compound, symmetry, case, theory, remark, result, experimental value
CoCuAl5, Cm, -, EAM (force field), -, V/N 15 Å³/atom, -
hexagonal ZrAgAl, "P6̄m2, No. 187", +1.5% uniaxial strain along [0001], DFT-PBEsol, -, V/N 18 Å³/atom, -
monoclinic BeZn₂Te₃, "Cc, No. 9", -, HISS, -, V/N 26 Å³/atom, -
orthorhombic Sr₂PtO₄, "Cmmm, No. 65", -, DFT-PBEsol, -, V/N 17 Å³/atom, -
trigonal NaRhS₂, "P3̄m1, No. 164", -, DFT-r2SCAN, -, calculated E_g 1.2 eV, -
monoclinic LaHS₂, "P2₁/m, No. 11", -, DFT-HSE06, -, calculated minimum vertical band gap 3.451 eV, -
HfSi3C4, P-4m2, -, GFN1-xTB (tight binding), without LO-TO splitting, highest-frequency Γ mode without LO–TO splitting 723 cm-1, -
rutile-type SiO₂, -, -2% uniaxial strain along [100], DFT-PBEsol, without LO-TO splitting, highest-frequency Γ mode without LO–TO splitting 938 cm-1, unstrained SiO2 (P42/mnm): highest zone-centre phonon = 966.2 cm⁻¹ (Raman)
TaFePtPd, I-4m2, +1% biaxial strain in the (001) plane, DFT-PBEsol, -, minimum optical phonon frequency ω_min at the Γ point (imaginary modes negative) 120.6 cm-1, -
TiCrRu5Ir, Amm2, -, DFT-HSE06, -, electronic density of states near the Fermi level (within about 0.2 eV) 0.692 states/eV per atom, -
orthorhombic Ca₂Cu₂Sn, "Cmmm, No. 65", on the lattice of Y2Cu2Sn, DFT (LDA), -, electronic density of states near the Fermi level (within about 0.2 eV) 0.505 states/eV per atom, -
hexagonal Ti₆Zn₂C, "P6̄2m, No. 189", -, DFT-PBEsol, -, compression modulus 140 GPa, -
cubic VNi₅, "F4̄3m, No. 216", -, DFT-r2SCAN, -, V/N 11 Å³/atom, -
tetragonal WO₃, "P4/ncc, No. 130", "+2% biaxial strain in the (001) plane, other dimensions held", DFT (LDA), -, calculated E_g 0.5 eV, WO3 (P21/c): band gap = 2.7 eV (n-type)
HfTiTaPd, P4mm, -, DFT-HSE06, doubtful: it includes the strain energy of another functional's geometry, formation energy per atom -0.3 eV atom⁻¹, -
monoclinic LuInSe₂, "Cm, No. 8", -, PET-OMAD-S (machine-learned potential), -, minimum optical phonon frequency ω_min at the Γ point (imaginary modes negative) 48.91 cm-1, -
tetragonal SnCd₄Se₅, "I4̄, No. 82", -, DFT-r2SCAN, -, minimum optical phonon frequency ω_min at the Γ point (imaginary modes negative) 36.95 cm-1; ε_∞ (isotropic average) 7.072; zero-frequency electronic refractive index (directional average) 2.659, -
hcp Ru, -, -, rev-vdW-DF2, -, V/N 14 Å³/atom, volume = 13.55 Å³/atom (diffraction)
Rb2KTeH, P4/mmm, -, WC, -, hole effective mass (harmonic mean over directions) 0.721 m0; Voigt–Reuss–Hill shear modulus 11.18 GPa; E_Hill 26.92 GPa; stiffness matrix element C11 34.35 GPa; stiffness matrix element C12 3.41 GPa, -
orthorhombic La₃Y₃In₃Mg₂Al, "Imm2, No. 44", -, DFT-PBEsol, -, formation energy per atom -0.4 eV atom⁻¹, -
Cu3AsSe2S2, Cmm2, -, WC, -, electronic density of states near the Fermi level (within about 0.4 eV) 0.451 states/eV per atom, -
cubic NbRhCu₄, "F4̄3m, No. 216", at 9 GPa, DFT-PBEsol, -, electronic density of states near the Fermi level (within about 0.2 eV) 0.322 states/eV per atom, -
3C-AlN, -, +3% uniaxial strain along [001], GW (G₀W₀@HSE06), -, calculated E_g 5.2 eV, "unstrained AlN (zincblende, F-43m): band gap = 5.34 eV"
orthorhombic La₂NiGe₃, "Pmm2, No. 25", -, r2SCAN+rVV10, -, V/N 22 Å³/atom, -